Simulation summary

We ran r²SCAN on K2Sr8Si3S5 (Fmm2) (at 1.5 GPa) (remark: doubtful: the average over energy may be far from the value at the Fermi level itself, and can even change the other way) and found that its DOS near EF (about ±0.4 eV) is 0.463 states/eV per atom. When Ta (Im-3m) is calculated with WC+SOC, the DOS near EF (about ±0.2 eV) is 1.360 states/eV per atom and the average Fermi velocity is 5.968 10⁵ m/s. We ran GGA-PBE on NiAl3 (nickel trialuminide) (No. 166) (-1.5% isotropic strain within the (0001) plane) and found that its computed bandgap energy is 0.00 eV. Experimentally, unstrained NiAl3 (Pnma) has a band gap of 0 eV (metallic, no gap). We ran GGA-PBE on SrSnCrNbO6 (F-43m) (remark: not the ground state) and found that its V/N is 12.5 A^3/atom. When A15 Nb3Pt (No. 223) (+1.5% isotropic strain within the (111) plane) is calculated with r²SCAN, the V/N is 17.5 A^3/atom. In experiments on unstrained Nb3Pt (Pm-3n), the volume is 17.16 Å³/atom (diffraction). When BiGaS3 (R3c) (at 0.5 GPa) is calculated with GGA-PBEsol (remark: doubtful), the average nearest-neighbor distance ⟨dNN⟩ is 2.446 angstrom. We ran GGA-PBEsol on GeHfCSn (No. 160) (under 1 GPa) and found that its V/N is 20.2 A^3/atom. We ran HSE06@PBE on HgCd3S2Se2 (No. 156) (+3% isotropic strain within the (0001) plane) and found that its computed bandgap energy is 0.98 eV.